{"compound": "In2O3", "space_group": "Pbcn", "system": "+3% (010) biaxial strain, out-of-plane dimension fixed", "method": "PET-OMat-S (machine-learned potential)", "remark": "without LO-TO splitting", "highest Γ-point phonon frequency [cm-1]": 526, "measured": "unstrained In2O3 (cubic bixbyite, Ia-3): highest zone-centre phonon 636.2 cm⁻¹ (single crystal, 10 K, Raman spectroscopy)"}
{"compound": "MgZr3", "space_group": "I4/mmm", "method": "DFT-PBEsol", "remark": "without LO-TO splitting", "highest Γ-point phonon frequency [cm-1]": 270}